Calculated properties

| formula | space group | system | functional | remark | theoretical band gap [eV] | experiment |
|---|---|---|---|---|---|---|
| rock-salt HfN | Fm-3m | at 3 GPa | SCAN | - | 0.0 | HfN (Fm-3m) at ambient pressure: band gap 0 eV (a metal, no gap) |
| cassiterite (SnO2) | - | - | GW (G₀W₀@PBE) | - | 2.3 | band gap 3.5 eV (rutile) |
| tetragonal HfO2 | I4/m, tetragonal | in the TiO2 lattice | HSE03 | - | 6.2 | unstrained HfO2 (monoclinic, P21/c): band gap 5.7 eV |
| rhombohedral PbSiP2 | R3m, rhombohedral | at 2 GPa | PBE0 | doubtful: the step to a band edge, which was taken from another method's bands, may not hold here | 1.1 | - |
| orthorhombic TaLaPb2O6 | Amm2, orthorhombic | - | PBE0@PBE | - | 4.6 | - |
| trigonal TaW3S7Se | P3m1, trigonal | - | r²SCAN+rVV10 | - | 0.0 | - |
| orthorhombic MoGe2 | Pnma, orthorhombic | +1.2% [100] uniaxial strain | r²SCAN | - | 0.0 | unstrained MoGe2 (phase not stated): band gap 0 eV (metallic, no gap) |
| ZrGeH3 | Cmcm | on the lattice of ZrPbH3 | GGA-PBE | - | 0.0 | - |
| monoclinic VTaTiSi6 | P2, monoclinic | biaxially strained by -3% in the (001) plane | GGA-PBE | - | 0.0 | - |
| hexagonal ordered Ta0.5Nb0.5N | P-6m2, hexagonal | biaxially strained by +3% in the (11-20) plane | GGA-PBEsol | - | 0.0 | - |
| stannite-type HgCu2SiTe4 | - | - | r²SCAN | - | 0.3 | - |
| rhombohedral AlInMgO4 | R3m, rhombohedral | under uniaxial strain of +2.4% in the [0001] direction, other dimensions fixed | GGA-PBEsol | - | 2.4 | - |
| tetragonal La2AsN2 | I4/mmm, tetragonal | at 2 GPa | GGA-PBEsol | - | 0.0 | - |
| trigonal PdCo3 | P-3m1, trigonal | - | GGA-PBEsol | - | 0.0 | - |
| Al2BN3 | P3m1 | - | TPSS | - | 4.5 | - |
| rhombohedral ordered PbSe0.5Te0.5 | R-3m, rhombohedral | at 1 GPa | PBE0@PBE | - | 1.3 | PbSe0.5Te0.5 (alloy, Fm-3m) at ambient pressure: band gap 0.3 eV (300 K, optical gap) |
| orthorhombic SnZnO2 | Pmm2, orthorhombic | at 6 GPa | PBE0@PBE | - | 1.9 | - |
| monoclinic Al3GaB2P6 | Cm, monoclinic | - | HSE06@PBE | - | 1.4 | - |
| LiCr2InF8 | I422 | -1.2% biaxial strain in the (001) plane | GGA-PBE | - | 0.5 | - |
| Al4SbAs3 | P-43m | +3% uniaxial strain along [001], other dimensions held | HSE | - | 1.3 | - |
| hexagonal CaKCO3F | P-6m2, hexagonal | - | GW (G₀W₀@PBE) | - | 7.0 | - |
| orthorhombic Al4O5 | Cmcm, orthorhombic | at 2.5 GPa | HSE06@PBE | - | 1.7 | - |
| orthorhombic NbTaO5 | Pmn21, orthorhombic | (001) biaxial strain, ε_∥ = +3%, ε_⊥ = 0 | GGA-PBE | - | 2.3 | - |
| trigonal Al2GaSb3 | P3m1, trigonal | under uniaxial strain of +2.4% in the [0001] direction, other dimensions fixed | RPBE+D3 | - | 0.4 | - |